Calculated properties

| Formula | Space group | System | experiment | Method | Result |
|---|---|---|---|---|---|
| Co3Al2 | R-3m | under uniaxial strain of +0.8% in the [0001] direction | - | MACE-MPA-0 (machine-learned potential) | atomic volume 12.8 Å^3/atom |
| Y3AlN | Pm-3m | - | - | N12 | minimum optical phonon frequency ω_min at the Γ point (imaginary modes negative) 143.9 1/cm |
| LiVOsSn | F-43m | - | - | PET-OMAD-S (machine-learned potential) | heat of formation -0.16 eV/atom |
| CuNbO3 | C2/m | - | volume 13.54 Å³/atom (diffraction) | r2SCAN | atomic volume 13.7 Å^3/atom |
| CsKPdSe2 | Imm2 | - | - | HSE06 | heat of formation -1.03 eV/atom |
| HfIr5Al4 | P4/mmm | - | - | r2SCAN | unit-cell parameter a 2.974 Å; lattice constant c 16.00 Å; theoretical density 14.63 g/cm³; average nearest-neighbor distance 2.608 Å |
| Mo3Pt2Cu3 | R32 | - | - | MACE-MPA-0 (machine-learned potential) | C44 68.24 GPa; Poisson's ratio (Voigt–Reuss–Hill average) 0.368; polycrystalline longitudinal elastic wave velocity v_l 5.181 km/s; v_t (polycrystal) 2.364 km/s; Θ_D (elastic) 324.7 K |
| Y2ScIrIn3Sn2 | Amm2 | - | - | r2SCAN+D3(BJ) | heat of formation -0.74 eV/atom |